We ran DFT (LDA) on Sc2PBi (P63/mmc) (at 2 GPa) and found that its atomic volume is 21 Å³/atom.
We ran WC on LaAl4 (I4/mmm) and found that its electronic density of states near the Fermi level (within about 0.2 eV) is 0.495 states/eV per atom.
When BaCrF6 (R-3m) (at 8 gigapascals) is calculated with r²SCAN+rVV10, the atomic volume is 12 Å³/atom. In experiments on BaCrF6 (R-3m) at ambient pressure, the volume is 13.83 Å³/atom (diffraction).
We ran HSE12s on Ta5Si (P2/m) (remark: doubtful) and found that its atomic volume is 17 Å³/atom.